When a neutral tungsten-on-tellurium antisite in ordered WSe1.5Te0.5 in P3m1, #156 (supercell of 24 atoms) is calculated with DFT-PBE, the calculated maximum gap around the Fermi energy is 0.277 eV and the calculated HOMO-LUMO gap is 0.000 eV. When the (001) surface of RuNi3 in Pmmn (8.6 Å film) is calculated with DFT-PBEsol, the mean density of states in a window of roughly ±0.2 eV centred on EF is 2.083 states/eV per atom. We ran DFT-r2SCAN on the (010) surface plane of tantalum tungsten silicide TaWSi4 in Cmmm, #65 (film thickness 12.0 Å) and found that its work function is 4.29 eV. We ran r2SCAN+D3(BJ) on a neutral Li interstitial in PbSiC2 in R3m (under -1% of biaxial strain in the (0001) plane (on the ordered crystal's own axes), 28-atom cell, from the pure elements) (remark: doubtful: it includes the strain energy of another functional's geometry) and found that its E_form is 0.57 eV. When a w-BN(10-10) slab in P6_3mc, #186 (film thickness 4.4 Å) is calculated with vdW-DF2 (remark: doubtful: it includes the strain energy of another functional's geometry), the surface formation energy is -0.54 J m-2. When a free-standing 2D crystal of bismuth telluride Bi2Te3 in R-3m, #166 (2-layer) is calculated with DFT (LDA), the conduction band minimum below the vacuum level is 4.47 eV. Experiment gives Bi2Te3 (R-3m) an electron affinity of 5.2 eV. When pyrochlore La2Ti2O7 in Fd-3m, #227 is calculated with PW91, the ΔHf is -3.40 eV/atom. When sulfur substituting for bismuth in YLuAsBi in R3m, #160 (doped with 14.3% sulfur) is calculated with DFT-PBE, the mean density of states in a window of roughly ±0.4 eV centred on EF is 0.198 states/eV per atom. We ran HSE03 on a cristobalite-type GeO2(001) slab in P4_12_12, #92 (film thickness 9.1 Å) and found that its conduction band minimum below the vacuum level is 5.85 eV. When As substituting for S in CdZnSeS in I212121 (1 in 8) is calculated with PBE+D3(BJ), the calculated maximum gap around the Fermi energy is 0.521 eV and the calculated HOMO-LUMO gap is 0.000 eV. As measured, Cd0.5Zn0.5S0.5Se0.5 (wurtzite, P63mc) has a band gap of 2.45 eV (film, 300 K, optical transmission). We ran DFT-r2SCAN on a Ga2SbBi(11-20) slab in R3m, #160 (film thickness 6.7 Å) and found that its surface formation energy is 0.49 J m-2. When the (100) surface of Al2BN3 in Cmc21 (4.5 Å film) is calculated with MACE-MPA-0 (machine-learned potential), the surface formation energy is 2.42 J m-2. When the (0001) surface plane of Re-Fe compound ReFe3 in P6_3/mmc, #194 (film thickness 6.0 Å) is calculated with DFT-PBEsol (remark: doubtful), the work function is 5.17 eV. We ran AM05 on the (010) surface of Sc2In2AlN5 in Imm2 (4.6 Å film) and found that its ionization energy is 4.09 eV. We ran DFT-PBE on an ordered CdS0.6Se0.2Te0.2(11-20) slab in R3m, #160 (film thickness 6.4 Å) (remark: doubtful: it includes the strain energy of another functional's geometry) and found that its surface formation energy is 0.35 J m-2. We ran DFT-PBE on Ca substituting for Sr in Sr in Fm-3m (1 in 27) (remark: doubtful) and found that its substitution energy is 0.05 eV.